Within GGA-PBEsol, YSc2In2N5 [No. 160] (uniaxially strained by +0.75% along [11-20]) is found to have a cell volume per atom of 12.4 Å³/atom.
Within GGA-PBEsol, TaAs [No. 186] is found to have a cell volume per atom of 18.1 Å³/atom.
SrZn2 [P6/mmm] (at 3 GPa) was studied in PET-OMat-S (machine-learned potential), where its cell volume per atom equals 23.7 Å³/atom. When SrZn2 (Imma) at ambient pressure is measured, the volume is 24.28 Å³/atom (diffraction).
Sn4S3Se [R-3m] (at 1.5 GPa) was studied in PET-OMAD-S (machine-learned potential), where its cell volume per atom equals 23.7 Å³/atom.
Within MACE-MPA-0 (machine-learned potential), Ga2NAs [No. 160] (uniaxially strained by +0.75% along [1-100]) is found to have a cell volume per atom of 17.4 Å³/atom.
Within r²SCAN, ordered Sc0.5In0.5N [No. 227] is found to have a cell volume per atom of 12.0 Å³/atom.
PbMgS2 [No. 160] (under 2 GPa) was studied in DFT-LDA, where its cell volume per atom equals 25.8 Å³/atom.
TiSiO4 [P-6m2] (+2% uniaxial strain along [1-100]) was studied in rigid-ion Morse (force field), where its cell volume per atom equals 20.1 Å³/atom.
TaTiMo2 [No. 35] was studied in GGA-PBEsol, where its cell volume per atom equals 16.0 Å³/atom.
NbWTi2O8 [No. 8] (biaxially strained by +0.5% in the (001) plane) was studied in r²SCAN, where its cell volume per atom equals 12.5 Å³/atom.
Within DFT-LDA, ordered In0.75Ga0.25Se0.75S0.25 [No. 156] (biaxially strained by -3% in the (0001) plane) is found to have a cell volume per atom of 25.4 Å³/atom.
GaAlPSb [Pmm2] was studied in GGA-PBEsol, where its cell volume per atom equals 24.3 Å³/atom.
ZrVS2Se2 [Pm] was studied in PBE+D3(BJ), where its cell volume per atom equals 20.1 Å³/atom.
ordered W0.5Mo0.5Se2 [No. 187] (biaxially strained by +1% in the (0001) plane) was studied in GFN1-xTB (tight binding) (remark: doubtful: it relaxed to a cell whose proportions differ from the given one's by over 8%), where its cell volume per atom equals 19.7 Å³/atom.
tetragonal SrRuO3 [No. 140] (biaxially strained by +0.5% in the (110) plane) was studied in r²SCAN, where its cell volume per atom equals 12.3 Å³/atom. Experiment gives unstrained SrRuO3 (Pnma) a volume of 12.08 Å³/atom (diffraction).
Within LAK, Pd3AuBiSn [No. 156] is found to have a cell volume per atom of 20.4 Å³/atom.
Within PET-OMat-S (machine-learned potential), HFeSe2 [No. 63] is found to have a cell volume per atom of 16.7 Å³/atom.
AgNbWO6 [No. 146] was studied in SevenNet-0 (machine-learned potential), where its cell volume per atom equals 13.5 Å³/atom.
Within GGA-PBE, B2 IrAl [Pm-3m] is found to have a cell volume per atom of 13.7 Å³/atom.
PdPtSn8 [No. 21] (uniaxially strained by -1.5% along [100]) was studied in LAK, where its cell volume per atom equals 25.8 Å³/atom.
ordered Mg0.2Zn0.8Se0.2Te0.8 [No. 44] (uniaxially strained by -2.4% along [001]) was studied in GGA-PBE, where its cell volume per atom equals 29.0 Å³/atom.
MnB2 [P6/mmm] was studied in GGA-PBEsol, where its cell volume per atom equals 7.4 Å³/atom. Experimentally, it has a volume of 7.92 Å³/atom (diffraction).
Within DFT-LDA, ordered In0.5Ga0.5AlO3 [No. 146] (biaxially strained by -1.2% in the (0001) plane) is found to have a cell volume per atom of 9.3 Å³/atom.
ordered PbZr0.5Ti0.5O3 [No. 38] (biaxially strained by -1.5% in the (001) plane) was studied in MACE-MPA-0 (machine-learned potential), where its cell volume per atom equals 15.0 Å³/atom.
Within GGA-PBEsol, ordered Sc0.75Al0.25N [No. 139] (biaxially strained by +0.5% in the (001) plane) is found to have a cell volume per atom of 10.7 Å³/atom.
NiVAs2 [Pmn21] (-0.8% uniaxial strain along [100]) was studied in CHGNet 0.3.0 (machine-learned potential), where its cell volume per atom equals 15.0 Å³/atom.
Within GGA-PBEsol, ZnSiO3 [No. 72] (biaxially strained by +2% in the (100) plane) is found to have a cell volume per atom of 14.1 Å³/atom. Measurements on unstrained ZnSiO3 (C2/c) find a volume of 11.05 Å³/atom (diffraction).
Within SevenNet-l3i5 (machine-learned potential), paratellurite (TeO2) is found to have a cell volume per atom of 15.7 Å³/atom. When it is measured, the volume is 14.66 Å³/atom (diffraction).
tetragonal perovskite SrHfO3 was studied in GGA-PBEsol, where its cell volume per atom equals 13.4 Å³/atom.
Ge3Si [Cm] was studied in GFN1-xTB (tight binding), where its cell volume per atom equals 23.7 Å³/atom.
Within PET-OMat-S (machine-learned potential), HfWO5 [No. 12] (Cm-type order, 71% pairs of dissimilar atoms) is found to have a cell volume per atom of 14.6 Å³/atom.
Within GGA-PBEsol, Ta2Rh [No. 140] is found to have a cell volume per atom of 16.7 Å³/atom.